First-principles data

compound; symmetry; case; theory; volume [Å³ per atom]; experiment
FeB; Cmcm; -; DFT (PBE); 8.0; FeB (Pnma): volume = 8.23 Å³/atom (300 K, diffraction)
ordered Mg0.25Cd0.75S; P-43m; -; MACE-MPA-0 (machine-learned potential); 25.5; -
ordered Al0.5Ga0.5P; P-4m2; superlattice period 2 + 2; DFT (PBEsol); 20.3; -
Cs2Sn2IBrCl4; P4/mmm; 2 + 2 superlattice; PET-MAD-S 1.6 (machine-learned potential); 37.8; -
SnSb; P6/mmm; superlattice period 1 + 1; DFT (r2SCAN); 28.2; SnSb (Fm-3m): volume = 28.79 Å³/atom (diffraction)
SnPbSi2CGe3; Pmm2; 1 + 1 superlattice; SCAN; 22.4; -
HfZrS2Te2; Pm; -; DFT-LDA; 24.2; -
Ga2AlAs3; P3m1; -; PET-OMat-S (machine-learned potential); 23.7; -
ordered Mo0.5W0.5O3; Fm-3m; superlattice period 1 + 1; LAK; 13.9; -
HfTiSi2; Cmmm; -; PET-MAD-S 1.6 (machine-learned potential); 16.0; -
Pt; -; -; DFT (r2SCAN); 15.3; volume = 15.08 Å³/atom (diffraction)
KTlOSe; Pmm2; -; SevenNet-0 (machine-learned potential); 28.3; -
ScNbO4; Cmmm; -; DFT (r2SCAN); 11.9; -
Yb2RbTlS2Se2; R3m; superlattice period 2 + 2; DFT (PBEsol); 26.3; -
Li2TaNbO6; R3; superlattice period 2 + 2; AM05; 10.7; -
Zr4C2SeS; P-6m2; superlattice period 1 + 1; DFT (r2SCAN); 16.0; -